First-principles data

Crystal & Space group & Case & Method & Remark & Volume per atom [Å3/atom] & observed \\
\hline
Ni3PtGeSi3 & Pm & - & r2SCAN+rVV10 & - & 13.0 & - \\
MoWNb2Si8 & Cmm2 & - & PBEsol & - & 13.9 & - \\
K2Sn2O3 & I213 & -0.8% biaxial strain in the (111) plane & PBEsol & - & 20.3 & unstrained K2Sn2O3 (R-3m): volume 21.28 Å³/atom (diffraction) \\
MoSTe & F-43m & - & PET-MAD-S 1.6 (machine-learned potential) & - & 22.5 & - \\
ordered Si2.5Ge0.5Sb4 & Pm & uniaxial [100] strain of +2% & MACE-MPA-0 (machine-learned potential) & - & 32.7 & - \\
ordered Al0.25Ga0.75N & Pc & - & PET-OMat-S (machine-learned potential) & - & 11.5 & - \\
α-cristobalite SiO2 & P41212 & - & MACE-MPA-0 (machine-learned potential) & - & 15.5 & volume 14.35 Å³/atom (diffraction) \\
In2AlGaN3As & Amm2 & - & r2SCAN & - & 15.9 & - \\
ordered InAs0.5Sb0.5 & P3m1 & - & PBE & - & 33.0 & - \\
SnMg3 & Pm-3m & - & r2SCAN & - & 22.0 & - \\
Pb8C5Ge3 & Pm & at 10 GPa & r2SCAN & - & 19.1 & - \\
AlGa2BAs4 & Pm & uniaxial [100] strain of +1.5% & MACE-MPA-0 (machine-learned potential) & - & 21.1 & - \\
Mn5C2 & C2/c & biaxially strained by -1.5% in the (001) plane & MACE-MPA-0 (machine-learned potential) & - & 8.8 & unstrained Mn5C2 (C2/c): volume 9.66 Å³/atom (298 K, diffraction) \\
Nb2WHfO8 & C2/m & - & r2SCAN & - & 11.8 & - \\
PrNi9Si2 & I41/amd & - & PBE & - & 12.5 & - \\
TiSr2N2F2 & I4/mmm & under an applied pressure of 10 GPa & PBEsol & - & 13.5 & - \\
half-Heusler PdScSb & F-43m & - & PBEsol & - & 20.8 & - \\
ordered Hf0.25Zr0.75O2 & Amm2 & - & PET-OMat-S+D3(BJ) (machine-learned potential) & - & 11.2 & - \\
FeSiAs & F-43m & - & MACE-MPA-0 (machine-learned potential) & - & 14.0 & - \\
WMoRu6 & P-6m2 & +1% uniaxial strain along [0001] & PET-OMAD-S (machine-learned potential) & - & 13.9 & - \\
Ga3Al3Sb3Bi2As & Cm & at 6 GPa & PET-MAD-S 1.6 (machine-learned potential) & - & 26.3 & - \\
GaAuSc & P6_3mc & biaxially strained by +1.6% in the (0001) plane & PET-MAD-S 1.6 (machine-learned potential) & - & 18.6 & - \\
Ni2CdO4 & Fd-3m & nonmagnetic calculation & r2SCAN & - & 10.8 & - \\
ordered Sn0.5Ge0.5O2 & Cmmm & - & rev-vdW-DF2 & - & 11.2 & - \\
Sc8P3I3 & C2/m & - & PBE & - & 23.8 & - \\
NbSi3C2Ge2 & P3m1 & under an applied pressure of 6 GPa & GFN1-xTB (tight binding) & - & 14.2 & - \\
Co6TiGe6 & P6/mmm & - & PBEsol & - & 12.5 & - \\
MoCrO4 & Cmm2 & +2% uniaxial strain along [100] & MACE-MPA-0 (machine-learned potential) & doubtful: it relaxed to a cell whose proportions differ from the given one's by over 8% & 11.3 & - \\
TiTaSi2 & P2_1/m & - & PBE & - & 15.1 & - \\
hexagonal NiS & - & - & r2SCAN & - & 13.1 & volume 13.60 Å³/atom (diffraction) \\
Nb2TaN3 & Pmn2_1 & biaxially strained by -1.6% in the (001) plane & r2SCAN & - & 10.6 & - \\
Pb2Pd & I4/mcm & biaxially strained by -1% in the (001) plane & PBE & - & 24.5 & unstrained Pb2Pd (I4/mcm): volume 22.95 Å³/atom (diffraction) \\